First-principles data

Formula; Space group; Case; Theory; Remark; Result; measured
Ti₃Rh; Fm-3m, no. 225; -; MS0; not the ground state; cell volume per atom 15.8 Å³/atom; -
Ta₃TiW₄; P4/mmm, no. 123; -; hybrid DFT (HSE06); -; calculated bandgap 0.00 eV; -
hcp iridium; P6₃/mmc, no. 194; -; DFT-PBEsol; -; "elastic tensor component C33 661.9 GPa; elastic tensor component C44 107.6 GPa; maximum zone-centre vibrational frequency of the computational cell 205.8 cm^-1; Poisson's ratio (Hill) 0.319; longitudinal wave speed cL in a polycrystal 5.163 km/s; isotropic aggregate VS 2.664 km/s"; "Ir (Fm-3m): Poisson's ratio = 0.26, longitudinal speed of sound = 5.38 km/s (298 K); Ir (fcc, Fm-3m): transverse speed of sound = 3050 m/s"
Zn₄Bi₂IBr; I-4, no. 82; -; PET-OMAD-S (machine-learned potential); -; ΔHf -0.13 eV per atom; -
L12 Mn₃Ge; Pm-3m, no. 221; +2.4% strain applied along the [001] axis; DFT (LDA); -; net magnetic moment μ 1.75 Bohr magnetons per atom; unstrained Mn3Ge (D0_22, I4/mmm): saturation moment per atom = 0.23 μB (298 K, composition Mn3.4Ge)
Rb₂P₃N₃; Fmmm, no. 69; -; DFT-PBEsol; doubtful: two programs disagree under PBEsol; ΔE_mix vs. I4/mcm RbN₃ and I4/mcm RbP₃ 141.7 meV/atom; -
zinc sulfide; P3m1, no. 156; (10-10) biaxial strain, ε = -1%; DFT-PBEsol; -; "energy difference ΔE with respect to the unstrained lattice 1.680 meV/atom; average in-plane stress (tensile positive) -1.411 GPa"; -
Hg₃Zn₃Se₂S₂Te₂; Cm, no. 8; -; PET-OMat-S (machine-learned potential); -; "isotropic aggregate VS 1.694 km/s; Debye temperature (elastic) 186.6 K"; -
Ag₂TiS₃; Cc, no. 9; -; r2SCAN0; -; cell volume per atom 22.8 Å³/atom; -
LiKHgTe; F-43m, no. 216; -; DFT (r2SCAN); -; cell volume per atom 29.6 Å³/atom; -
FrAsN2; Fd-3m; -; M08-SO; -; calculated direct gap Eg,dir 4.004 eV; -
Li₂ZrI₆; R-3, no. 148; -; r2SCAN+D3(BJ); without LO-TO splitting; maximum zone-center phonon frequency (no LO-TO splitting) 254 cm^-1; -
ordered Ga₀.₅Al₀.₅N; P4/nmm, no. 129; (001) biaxial strain, ε = +0.8%; DFT (r2SCAN); -; strain perpendicular to the (001) plane -0.700 %; -
SrMg₂TeO₆; R-3, no. 148; -; hybrid DFT (HSE06); doubtful; orientationally averaged effective hole mass (harmonic average) 2.493 m0; -
mercury selenide; P4₂/mnm, no. 136; constrained to the HgS lattice; HSEsol; -; calculated bandgap 0.00 eV; unstrained HgSe (F-43m): band gap = 0.0 eV (zero-gap material)
Ag₄Al; C2/m, no. 12; -; DFT (LDA); -; cell volume per atom 15.8 Å³/atom; -
LaCu₂BiO₂Se₂; P4mm, no. 99; (100) biaxial strain, ε = +1%; MACE-MPA-0 (machine-learned potential); -; "energy difference ΔE with respect to the unstrained lattice 1.365 meV/atom; average in-plane stress (tensile positive) 1.188 GPa"; -
MgScRh; I4mm, no. 107; -; hybrid DFT (HSE06); -; ΔHf -0.75 eV per atom; -
Ag2PbSe2Te; Cmc21; -; PET-OMat-S (machine-learned potential); -; "polycrystalline shear modulus in the Voigt-Reuss-Hill approximation 9.08 GPa; Hill-averaged Young's modulus 25.25 GPa; Poisson's ratio (Hill) 0.391; longitudinal wave speed cL in a polycrystal 2.852 km/s; isotropic aggregate VS 1.208 km/s; Debye temperature (elastic) 128.7 K"; -
CuAg₃Si₂Se₆; P1, no. 1; -; DFT-PBEsol; -; "longitudinal wave speed cL in a polycrystal 3.896 km/s; isotropic aggregate VS 1.789 km/s; Debye temperature (elastic) 211.2 K"; -
LuTiSi; P4/nmm, no. 129; constrained to the LuTiGe lattice; DFT (r2SCAN); -; ρ0λ along c 37.18 10⁻¹⁶ Ω m²; -
RhCu₂Al; P4/mmm, no. 123; -; PET-OMAD-S (machine-learned potential); -; softest optical mode frequency at q = 0 (negative if unstable) 169.8 cm^-1; -
Li3NbO4; I4/mmm; at 6 GPa; hybrid DFT (HSE06); -; calculated bandgap 2.56 eV; -
Ba₂CaPb₃S₆; C2/m, no. 12; -; DFT (r2SCAN); -; ΔHf -1.54 eV per atom; -
Al₈CoPtNi₂; C2/m, no. 12; -; LAK; doubtful: it includes the strain energy of another functional's geometry; ΔE_mix vs. Cmmm Al₄PtNi and Cmmm Al₄CoNi 32.81 meV/atom; -
chalcopyrite CuAlS2; I-42d; -; MACE-MPA-0+D3(BJ) (machine-learned potential); -; cell volume per atom 18.1 Å³/atom; volume = 18.57 Å³/atom (diffraction)
Mg₂HgZn₂Te₅; I-4m2, no. 119; 1.5 GPa; DFT (LDA); -; cell volume per atom 29.4 Å³/atom; -
ZrMoN₂; P-6m2, no. 187; -; PET-OMAD-S (machine-learned potential); -; "elastic tensor component C44 133.0 GPa; Poisson's ratio (Hill) 0.311; longitudinal wave speed cL in a polycrystal 7.218 km/s; isotropic aggregate VS 3.778 km/s; Debye temperature (elastic) 571.4 K"; -
ordered Sn₀.₄Si₀.₂Ge₀.₄; Cm, no. 8; -; DFT-PBEsol; -; cell volume per atom 26.6 Å³/atom; -
Bi3AsSe6; R3m; +2% biaxial strain in the (0001) plane; r2SCAN+D3(BJ); without LO-TO splitting; maximum zone-center phonon frequency (no LO-TO splitting) 197 cm^-1; -
Rb₂SrCdAs₂; P-4m2, no. 115; -; PET-MAD-S 1.6 (machine-learned potential); -; "elastic tensor component C44 9.49 GPa; Poisson's ratio (Hill) 0.268; longitudinal wave speed cL in a polycrystal 3.114 km/s; isotropic aggregate VS 1.754 km/s; Debye temperature (elastic) 179.7 K"; -
TaRuO₄; Cmmm, no. 65; -; DFT (r2SCAN); -; calculated bandgap 0.00 eV; -